Within optB86b-vdW, cotunnite-type SnCl2 (Pnma, orthorhombic) is found to have a V/N of 25.9 Å³/atom. Experimentally, it has a volume of 26.49 Å³/atom (diffraction). MnNi (P4/mmm) was studied in HSEsol, where its V/N equals 12.5 Å³/atom. As measured, it has a volume of 11.89 Å³/atom (diffraction).